Simulation summary

formula, space group, case, method, remark, result, observed
GaAl2Sb3, P3m1, "Zn substituting for Al (site 1 of 2), 5.56% Zn", DFT (PBE), -, lattice constant a 4.401 Å; lattice constant c 10.77 Å; mean distance from the doped site to its 4 nearest neighbours 2.654 Å; change in volume per atom -0.252 %, -
tetragonal HfN2Zr, "P4/nmm, no. 129", "carbon-for-nitrogen substitution (next to 5 Hf and 1 Zr), substitution level 1/16", DFT (PBEsol), -, lattice constant a 3.202 Å; lattice constant c 9.078 Å; mean distance from the doped site to its 6 nearest neighbours 2.252 Å; change in volume per atom 0.505 %, -
hexagonal CGe3, "P63mc, no. 186", -, DFT (PBEsol), -, lattice constant a 3.594 Å; lattice constant c 12.22 Å; density 5.585 g/cm³; mean distance to the nearest neighbour 2.130 Å; shortest distance between two atoms 2.013 Å, -
Cd2Sn3O8, C2/m, -, r2SCAN meta-GGA, -, lattice constant a 10.94 Å; lattice constant b 6.327 Å; lattice constant c 5.387 Å; density 6.620 g/cm³; mean distance to the nearest neighbour 2.087 Å; β of the conventional cell 107.5 °, -
BCTi2, -, "slab cut parallel to the (100) plane, approximately 9 Å thick, indexed in the unit cell of the ordered structure", DFT (PBEsol), -, lattice constant a 3.050 Å; lattice constant b 6.172 Å; mean distance to the nearest neighbour 2.000 Å; height between the outermost atoms 7.348 Å, -
PtAu4, R-3m, "Pb substituting for Pt, 1 in 7", DFT (PBEsol), -, lattice constant a 2.855 Å; lattice constant c 35.74 Å; mean distance from the doped site to its 12 nearest neighbours 2.913 Å; change in volume per atom 1.680 %, -
trigonal Pt2SSe2Te, "P3m1, no. 156", "arsenic-for-sulfur substitution, substitution level 1/4", PBE+D3(BJ), -, lattice constant a 3.809 Å; lattice constant c 9.582 Å; mean distance from the doped site to its 3 nearest neighbours 2.536 Å; change in volume per atom 0.644 %, -
MnP-type nickel monosilicide, "Pnma, no. 62", -, DFT-LDA, -, lattice constant a 5.050 Å; lattice constant b 3.353 Å; lattice constant c 5.472 Å; density 6.220 g/cm³; mean distance to the nearest neighbour 2.247 Å; shortest distance between two atoms 2.247 Å, "a = 5.175, b = 3.332, c = 5.609 Å (diffraction, on the paper's own axes), density 5.86 g/cm³ (B31 (MnP type))"
ZrGeO4, P4/nbm, "Bi substituting for Ge, 1 in 4", r2SCAN meta-GGA, -, lattice constant a 5.174 Å; lattice constant c 4.893 Å; mean distance from the doped site to its 4 nearest neighbours 2.094 Å; change in volume per atom 5.625 %, -
trigonal Ga3InS3Se, "P3m1, no. 156", -, PBE+D3(BJ), -, lattice constant a 3.704 Å; lattice constant c 15.87 Å, -
trigonal AlAs2Ga, "P3m1, no. 156", "germanium-for-gallium substitution (site 2 of 3), substitution level 1/9", DFT (PBEsol), -, lattice constant a 4.005 Å; lattice constant c 19.81 Å; mean distance from the doped site to its 4 nearest neighbours 2.513 Å; change in volume per atom 0.528 %, -
cubic FeO6RuSr2, "Fm-3m, no. 225", "gallium-for-iron substitution, substitution level 1/4", DFT (PBE), not the ground state, lattice constant a 7.896 Å; mean distance from the doped site to its 6 nearest neighbours 1.987 Å; change in volume per atom 0.486 %, -
hexagonal TaTe4W, "P-6m2, no. 187", "antimony-for-tellurium substitution (next to 3 Ta), 6.25% Sb doping", rev-vdW-DF2, -, lattice constant a 3.591 Å; change in volume per atom -0.781 %, -
monoclinic N8Sc7Y, "P2/m, no. 10", -, DFT (PBEsol), -, lattice constant a 5.543 Å; lattice constant b 3.199 Å; lattice constant c 10.61 Å, -
CrWB2, Amm2, -, DFT-LDA, -, lattice constant a 2.971 Å; lattice constant b 3.026 Å; lattice constant c 8.101 Å; density 11.74 g/cm³; mean distance to the nearest neighbour 2.008 Å; shortest distance between two atoms 1.788 Å, -
monoclinic Pt4S2Se5Te, "Cm, no. 8", -, PBE+D3(BJ), -, lattice constant a 11.85 Å; lattice constant b 3.750 Å; lattice constant c 11.81 Å; β of the conventional cell 113.3 °, -
PtTe, R-3m, -, rev-vdW-DF2, -, lattice constant a 3.986 Å; lattice constant c 20.21 Å, "a = 3.953, c = 19.794 Å (single crystal, 200 K, single-crystal X-ray diffraction)"
orthorhombic HfO2 (hafnium(IV) oxide), "Pca21, no. 29", -, r2SCAN meta-GGA, -, lattice constant a 5.222 Å; lattice constant b 5.008 Å; lattice constant c 5.037 Å; density 10.61 g/cm³; mean distance to the nearest neighbour 2.053 Å; shortest distance between two atoms 2.025 Å, HfO2 (phase not stated): density 10.108 g/cm³ (X-ray diffraction)
Ge5C, I-4m2, -, DFT (PBEsol), -, lattice constant a 3.747 Å; lattice constant c 16.15 Å, -
Ta5NbN3, Cm, "S substituting for N (site 2 of 2), 1 in 9", DFT (PBE), -, lattice constant a 5.370 Å; lattice constant b 9.353 Å; lattice constant c 5.005 Å; mean distance from the doped site to its 6 nearest neighbours 2.323 Å; change in volume per atom 3.488 %, -
alpha-cristobalite germanium(IV) oxide, -, -, DFT (PBEsol), -, lattice constant a 4.981 Å; lattice constant c 7.185 Å; density 3.899 g/cm³; mean distance to the nearest neighbour 1.753 Å; shortest distance between two atoms 1.753 Å, "a = 4.99, c = 7.06 Å (α-cristobalite type); GeO2 (phase not stated): density 4.228 g/cm³ (298 K)"
rhombohedral Al4C5HfZr, "R3m, no. 160", "tin-for-aluminum substitution (site 1 of 4), substitution level 1/12", DFT (PBEsol), -, lattice constant a 3.339 Å; lattice constant c 41.06 Å; mean distance from the doped site to its 4 nearest neighbours 2.133 Å; change in volume per atom 1.881 %, -
CsCl-type CoSi, "Pm-3m, no. 221", "silver-for-cobalt substitution, substitution level 1/16", DFT (PBE), -, lattice constant a 2.815 Å; mean distance from the doped site to its 8 nearest neighbours 2.557 Å; change in volume per atom 3.190 %, -
SiGe, Cm, "Sb substituting for Ge (site 2 of 7), 1 in 21", DFT (PBE), -, lattice constant a 6.915 Å; lattice constant b 3.979 Å; lattice constant c 22.88 Å; mean distance from the doped site to its 4 nearest neighbours 2.626 Å; change in volume per atom 1.222 %, -
Si2GeSn, P3m1, "Ga substituting for Si (next to 3 Si and 1 Sn), 5.56% Ga", DFT (PBE), -, lattice constant a 4.084 Å; lattice constant c 6.861 Å; mean distance from the doped site to its 4 nearest neighbours 2.525 Å; change in volume per atom 0.121 %, -
Ge2Sb4Se3Te5, -, two-dimensional (2D) nanosheet, DFT (PBEsol), -, lattice constant a 4.100 Å; lattice constant b 7.098 Å; height between the outermost atoms 10.82 Å, -
monoclinic Pb2ZrTiO6 (lead zirconate titanate 50/50), "Pm, no. 6", "nitrogen-for-oxygen substitution (next to 1 Zr), substitution level 1/18", DFT (PBE), -, lattice constant a 4.178 Å; lattice constant b 7.993 Å; lattice constant c 4.312 Å; mean distance from the doped site to its nearest neighbour 2.193 Å; change in volume per atom 0.388 %, -
trigonal CoCl2 (cobaltous chloride), "P-3m1, no. 164", -, rev-vdW-DF2, -, lattice constant a 3.481 Å; lattice constant c 5.674 Å; density 3.621 g/cm³; mean distance to the nearest neighbour 2.415 Å; mean spacing of the layers 5.674 Å, "CoCl2 (hexagonal, R-3m): density 3.36 g/cm³ (298 K)"
4H-carborundum, "P63mc, no. 186", "phosphorus-for-carbon substitution (site 2 of 2), 1-in-16 doping, with -1% equibiaxial strain parallel to (0001)", DFT (PBE), -, lattice constant a 3.063 Å; lattice constant c 10.33 Å; mean distance from the doped site to its 4 nearest neighbours 2.156 Å; change in volume per atom 1.750 %, -
monoclinic Al2GaN4Sc, "Pm, no. 6", biaxially strained by +3% in the (010) plane ({11-20} in parent hexagonal indices), DFT (PBEsol), -, lattice constant a 5.293 Å; lattice constant b 3.159 Å; lattice constant c 5.767 Å, -
tetragonal O4RuTi, "P-421m, no. 113", "nitrogen-for-oxygen substitution (next to 1 Ru and 2 Ti), 6.25% N doping", r2SCAN meta-GGA, -, lattice constant a 4.636 Å; lattice constant c 5.915 Å; mean distance from the doped site to its 3 nearest neighbours 2.061 Å; change in volume per atom 1.147 %, -
Mo4SSe7, -, two-dimensional (2D) nanosheet, DFT (PBEsol), -, lattice constant a 6.499 Å; height between the outermost atoms 3.371 Å, -